- cubic lutetium disilicate (Lu<sub>2</sub>Si<sub>2</sub>O<sub>7</sub>) (Fd-3m, #227): DFT-HSE06 computed lowest direct band-gap energy E<sub>dir</sub> 7.208 eV [experimental value: Lu2Si2O7 (C2/m): optical gap = 7.15 eV (10 K, exciton peak in synchrotron VUV luminescence excitation)]
- cubic ZnNiPtHf (F-43m, #216): DFT-HSE06 cell volume per atom 15.2 Å3/atom
- wurtzite beryllium monosulfide, (11-20) in-plane biaxial strain of +0.75%: SevenNet-l3i5+D3(BJ) (machine-learned potential) E(ε) − E(0) 0.941 meV atom⁻¹, half-trace of the in-plane stress tensor (compression negative) 1.404 GPa
- trigonal SnGe<sub>5</sub>Se<sub>5</sub>Te (P3m1, #156), pressure: 1 GPa: PET-OMAD-S (machine-learned potential) (remark: without LO-TO splitting) highest Γ-point phonon frequency 194 cm-1
- cubic aluminum orthoniobate (AlNbO<sub>4</sub>) (F-43m, #216): optB88-vdW (remark: doubtful) hole effective mass m<sub>h</sub>* harmonically averaged over directions 2.381 m0
- rhombohedral SnCaAg<sub>2</sub>Cl<sub>6</sub> (R3, #146): DFT-HSE06 conduction-band effective mass 2.65 m0
- monoclinic ordered Mo<sub>0.5</sub>W<sub>0.5</sub>Se<sub>1.75</sub>S<sub>0.25</sub> (Cm, #8): PET-MAD-S 1.6+D3(BJ) (machine-learned potential) (remark: without LO-TO splitting) highest Γ-point phonon frequency 398 cm-1
- hexagonal RuMoNbC (P-6m2, #187): DFT-HSE06 cell volume per atom 13.1 Å3/atom
- tetragonal In<sub>2</sub>ZnLa (P4/mmm, #123): DFT-r2SCAN cell volume per atom 25.3 Å3/atom
- hexagonal Pt<sub>2</sub>B (P6<sub>3</sub>/mmc, #194), (0001) in-plane biaxial strain of +0.75%: DFT-HSE06 cell volume per atom 12.8 Å3/atom
- BiSbSe2Te (P21/m), at 3 GPa: r²SCAN+D3(BJ) cell volume per atom 27.9 Å3/atom
- Pd4AuIn (C2/m): TM density of states within about 0.2 eV of the Fermi energy 0.461 states/eV per atom
- cubic AuMoZr<sub>2</sub> (Fm-3m, #225), (001) in-plane biaxial strain of +3%: DFT (LDA) (remark: without LO-TO splitting) highest Γ-point phonon frequency 212 cm-1
- orthorhombic ordered RhCd<sub>0.5</sub>Zn<sub>1.5</sub> (Cmmm, #65): PBEsol+DMFT max. long-lived d moment (PM state) 0.032 μB, highest instantaneous on-site magnetic moment of the d electrons 1.016 μB, quasiparticle mass renormalization 1.073
- ZnGeO3 (Amm2), +1.6% uniaxial strain along [010]: DFT (LDA) ε<sub>∞</sub> (isotropic average) 3.401, directionally averaged long-wavelength refractive index 1.844
- hexagonal TiSiC<sub>2</sub> (P6<sub>3</sub>mc, #186): DFT-r2SCAN (remark: without LO-TO splitting) highest Γ-point phonon frequency 815 cm-1
- orthorhombic ordered Mg<sub>0.25</sub>Cd<sub>0.75</sub>Te<sub>0.5</sub>S<sub>0.5</sub> (Fmm2, #42): OFR2 conduction-band effective mass 0.14 m0
- trigonal ordered Mo<sub>0.5</sub>W<sub>1.5</sub>Ta (P-3m1, #164): DFT-PBEsol computed band gap 0.00 eV
- HfSiC2 (P63mc): DFT-r2SCAN (remark: without LO-TO splitting) highest Γ-point phonon frequency 860 cm-1
- hexagonal copper aluminium disulphide (CuAlS<sub>2</sub>) (P6<sub>3</sub>/mmc, #194), +2.4% [11-20] uniaxial strain, lateral dimensions fixed: GAM total (electronic + ionic) dielectric constant 11.4 [experimental value: unstrained CuAlS2 (I-42d): static permittivity = 7]
- tetragonal Sn<sub>2</sub>Al<sub>2</sub>Ba (I4/mmm, #139): DFT-PBEsol cell volume per atom 26.9 Å3/atom
- TiIrHgAl (F-43m): rVV10 cell volume per atom 16.7 Å3/atom
- tetragonal barium metatantalate (BaTa<sub>2</sub>O<sub>6</sub>) (P4/mmm, #123): DFT-r2SCAN calculated density 7.770 g/cm³, mean nearest-neighbor separation 2.067 Å, cell length a 3.966 Å, c 8.086 Å, mean distance d<sub>avg</sub> of the 12 nearest atoms from the Ba site 2.796 Å [experimental value: BaTa2O6 (hexagonal, P6/mmm): density = 7.65 g/cm³ (experimental density)]
- tetragonal SnCu<sub>4</sub> (I4/m, #87), (001) in-plane biaxial strain of -1.6%: DFT-r2SCAN lowest optical phonon frequency at Γ (imaginary shown as negative) 109.6 cm-1
- ε-Cu3Sn (Pmmn), -2.4% biaxial strain in the (010) plane: DFT-r2SCAN lowest optical phonon frequency at Γ (imaginary shown as negative) 98.12 cm-1
- LiNi2Au9 (P-3m1), on the lattice of LiPd2Au9: DFT-r2SCAN (remark: without LO-TO splitting) highest Γ-point phonon frequency 270 cm-1
- orthorhombic CoIrMoW (Pmmm, #47), (001) in-plane biaxial strain of +1.2%: PET-OMat-S (machine-learned potential) E(ε) − E(0) 5.200 meV atom⁻¹, half-trace of the in-plane stress tensor (compression negative) 4.791 GPa
- BeCdPb2P4 (I-4), on the lattice of BeCdSn2P4: DFT-r2SCAN mean nearest-neighbor separation 2.306 Å, mean distance d<sub>avg</sub> of the 4 nearest atoms from the Pb site 2.587 Å
- cubic ZnNi<sub>4</sub>Yb (F-43m, #216): MACE-MPA-0 (machine-learned potential) modulus of rigidity (Hill average) 58.03 GPa, Young's modulus (Voigt–Reuss–Hill average) 150.5 GPa, elastic stiffness c11 187.9 GPa, elastic stiffness c12 90.83 GPa, elastic stiffness c44 65.38 GPa, VRH Poisson's ratio 0.296
- tetragonal Ru<sub>2</sub>HfSi<sub>2</sub> (I4/mmm, #139): SevenNet-0 (machine-learned potential) cell volume per atom 15.6 Å3/atom
- Nb3Co2In3 (P-62m): DFT (LDA) computed band gap 0.00 eV
- monoclinic ordered ZnSe<sub>0.5</sub>S<sub>0.5</sub> (Cm, #8): PBEsol+D3 ΔH<sub>f</sub> -0.67 eV/atom